Simulation summary

L10 NiFe (space group P4/mmm), +1.5% uniaxial strain along [100], other dimensions held by DFT-LDA → density of states within about 0.2 eV of the Fermi level 0.719 states/eV per atom, mean Fermi velocity 4.086 10⁵ m/s, spin polarisation near the Fermi level -11.48 %, largest spin moment on one atom 2.380 μB, energy relative to the unstrained cell 2.870 meV/atom, uniaxial stress, positive in tension 6.069 GPa; vs experiment: unstrained Fe0.5Ni0.5 (alloy, Fm-3m): ordered moment = 2.6 μB (for Fe, neutron diffraction and magnetometry)
ordered In0.5Ga0.5N (space group P3m1), -1.5% uniaxial strain along [11-20] by revPBE → calculated smallest direct gap 0.350 eV; vs experiment: In0.5Ga0.5N (alloy, wurtzite, P63mc): band gap = 1.75 eV (film, 295 K, optical absorption)
YSc2InN4 (space group I4/mmm), -2.4% uniaxial strain along [110], other dimensions held by DFT (PBEsol) → mean electron mass 0.30 m_e
ordered Si0.5Ge0.5 (space group R3m), -3% biaxial strain in the (11-20) plane by DFT (PBEsol) → calculated band gap 0.0 eV; vs experiment: Si0.5Ge0.5 (alloy, amorphous): optical gap = 1.43 eV (film, hydrogenated a-Si,Ge:H, about 50 at.% Ge, magnetron sputtered, Tauc plot)
HfVB2 (space group Pmn2_1), on the lattice of HfTiB2 by DFT (PBE) → density of states within about 0.2 eV of the Fermi level 0.434 states/eV per atom
ordered W0.5Mo0.5S2, 2D form by rSCAN → electron affinity 4.3 eV
NbTa2CN2 (space group P-6m2), on the lattice of NbW2CN2 by DFT (PBEsol) → resistivity times mean free path, ρλ (along c) 31.60 10⁻¹⁶ Ω m²
CoNi7Si4 (space group P-3m1) by DFT (PBEsol) → density of states within about 0.4 eV of the Fermi level 0.577 states/eV per atom
LiCuHgI4 (space group P222) by DFT (PBEsol) → hole mass (harmonic mean over directions) 0.632 m_e, shear modulus (Hill average) 7.68 GPa, Young's modulus (Hill average) 20.70 GPa
ScSn2NbO6 (space group Amm2) by r2SCAN meta-GGA (remark: doubtful) → mean electron mass 0.42 m_e
hexagonal close-packed aluminum, started as hcp by r2SCAN meta-GGA → transverse speed of sound in a polycrystal 3.274 km/s, elastic Debye temperature 435.3 K; vs experiment: Al (Fm-3m): Debye temperature = 428 K (compiled low-temperature limit); Al (phase not stated): transverse speed of sound = 3040 m/s, or 3.04 km/s (polycrystal, 293 K, isotropic, unbounded solid)
Rb4KFe3O6 (space group I-42d) by PBE+U → largest spin moment on one atom 4.110 μB